Simulation summary

## gray antimony (Sb), (10-11) face, d_slab = 7.2 Å
DFT (PBE) results
WF: 4.46 eV
expt.: Sb (rhombohedral, R-3m): work function = 4.6 eV

## KReO4 (space group C2/c), neutral H interstitial, 24-atom cell
DFT (PBEsol) results
total spin moment m_s of the cell: 1 Bohr magnetons

## MoP (space group P-6m2)
DFT (PBE) results
remark: doubtful: it includes the strain energy of another functional's geometry
enthalpy of formation: -0.67 eV per atom

## MgSiN2 (space group P3m1), (11-20) surface, 10.8 Å film
DFT (LDA) results
calculated minimum direct band gap: 1.667 eV
expt.: MgSiN2 (Pna21): smallest direct gap = 6.35 eV (film, optical transmittance)

## WMoSi4 (101) (space group P4/mmm, #123), d_slab = 5.9 Å
PW91 results
WF: 4.98 eV

## MgCdCl4 (space group C2/m, #12)
PBE+D3(BJ) results
cell parameter a: 11.93 angstrom
b-axis lattice constant: 3.730 angstrom
length of lattice vector c: 6.510 angstrom
calculated density: 3.248 g/cc
mean nearest-neighbour (NN) spacing: 2.542 angstrom
average distance between Cd and its 6 nearest neighbours: 2.638 angstrom

## ScGaN2 (space group P3m1, #156), neutral interstitial Li atom, periodic cell with 36 atoms
DFT (PBEsol) results
largest displacement magnitude among host-lattice atoms: 0.145 angstrom

## MgInAlO4 (space group R3m, #160)
DFT (PBEsol) results
cell parameter a: 3.285 angstrom
length of lattice vector c: 25.17 angstrom

## Ga2TeS (space group R3m), sheet, 2 layers
r²SCAN+D3(BJ) results
mean nearest-neighbour (NN) spacing: 2.462 angstrom
vertical height h between the lowest and highest atoms: 12.80 angstrom
average interlayer spacing: 8.083 angstrom

## ZrGa2 (space group Cmmm), (010) surface, 13.0 Å film
DFT (PBE) results
surface energy σ: 1.19 J/m²

## BST50 (space group Pm, #6), substitutional N impurity at the O site (site 4 of 4), 1 in every 18 substituted
MACE-MPA-0 (machine-learned potential) results
substitutional energy: 4.75 eV

## epsilon-iron monosilicide (001) (space group P213, #198), d_slab = 4.4 Å
DFT (PBE) results
remark: doubtful: it includes the strain energy of another functional's geometry
surface energy σ: 2.40 J/m²

## brookite titanium dioxide (010) (space group Pbca, #61), d_slab = 9.2 Å
Buckingham (force field) results
surface energy σ: 2.17 J/m²
expt.: TiO2 (brookite, Pbca): mean surface energy = 1 J/m² (calorimetry)

## YScAl2N4 (space group Cmmm, #65)
PET-OMat-S (machine-learned potential) results
largest normal-mode wavenumber at the simulation cell's Brillouin-zone center: 723.4 1/cm

## CdMnTe2 (space group P-3m1, #164)
DFT (PBE) results
cell parameter a: 4.241 angstrom
length of lattice vector c: 6.890 angstrom
calculated density: 6.539 g/cc
mean nearest-neighbour (NN) spacing: 2.958 angstrom
smallest interatomic separation: 2.920 angstrom

## Ru3Al (space group Immm, #71)
SevenNet-l3i5 (machine-learned potential) results
remark: doubtful: it relaxed to a cell whose proportions differ from the given one's by over 8%
enthalpy of formation: -0.17 eV per atom

## HfZrS4 (space group P2/m), sheet, 1 layer
PBE+D3(BJ) results
enthalpy of formation: -1.60 eV per atom

## WMoTeSe3, 2D sheet
Stillinger-Weber (force field) results
mixing energy relative to isostructural WMoTe4 and WMoSe4 sheets: 41.55 meV/atom

## Ti3WAl8 (space group Amm2, #38), substitutional vanadium impurity at the Ti site (site 2 of 3), 1 in every 9 substituted
DFT (PBE) results
density of states N(E) averaged over approximately E_F ± 0.4 eV: 0.532 states/eV per atom

## YScInN3 (space group I4mm)
DFT (PBEsol) results
cell volume per atom: 12.8 Å³ per atom

## HfZr2Ti3N6 (100) (space group C2/m, #12), d_slab = 4.7 Å
optB88-vdW results
remark: doubtful: it includes the strain energy of another functional's geometry
surface energy σ: 3.00 J/m²

## NaY2ScS4 (space group C2/m, #12)
DFT (PBE) results
enthalpy of formation: -1.90 eV per atom

## Ti3CN2 (100) (space group P21/m, #11), d_slab = 15.7 Å
DFT (PBE) results
density of states N(E) averaged over approximately E_F ± 0.2 eV: 0.419 states/eV per atom

## barium selenite (010) (space group P21/m, #11), d_slab = 8.5 Å
DFT (PBEsol) results
valence band maximum below the vacuum level: 6.01 eV

## CoFe, film, in (010) orientation,, ~10 Å thick ({110} of the parent cubic lattice), outermost Fe replaced by Ti
DFT (PBEsol) results
remark: doubtful
density of states N(E) averaged over approximately E_F ± 0.2 eV: 1.033 states/eV per atom
spin polarization near the Fermi level: -35.71 %
maximum local spin moment: 2.597 Bohr magnetons

## Hg2SSe (space group P3m1)
DFT (r2SCAN) results
cell parameter a: 4.279 angstrom
length of lattice vector c: 14.01 angstrom

## HfTiSi2 (space group Pmc21)
DFT (LDA) results
remark: doubtful: it includes the strain energy of another functional's geometry
enthalpy of formation: -0.85 eV per atom

## BaSrZr2O6 (space group I-42m), (100) surface, 5.8 Å film
rigid-ion Morse (force field) results
surface energy σ: 1.78 J/m²

## Nb2CO (space group R-3m, #166)
MACE-MPA-0 (machine-learned potential) results
cell volume per atom: 11.6 Å³ per atom

## Cu6In3Sc2GaO12 (space group P-31m, #162)
hybrid DFT (HSE06) results
remark: doubtful: it includes the strain energy of another functional's geometry
E_mix (ref. Cu2InGaO4 and Cu2InScO4, both P-3m1): 5.126 meV/atom

## InAlP2 (space group Pmn21, #31)
GW (G0W0@PBE) results
calculated energy band gap: 1.97 eV
expt.: Al0.5In0.5P (alloy, F-43m): smallest direct gap = 2.61 eV (film, 6e+17 carriers per cm³, p-type cladding layer in laser structure, photoreflectance)

## MnBiS2Cl (space group C2/m, #12), neutral S-on-Cl antisite defect, 30 atoms per supercell, pure elements as reference
MACE-MPA-0 (machine-learned potential) results
energy of formation: 1.32 eV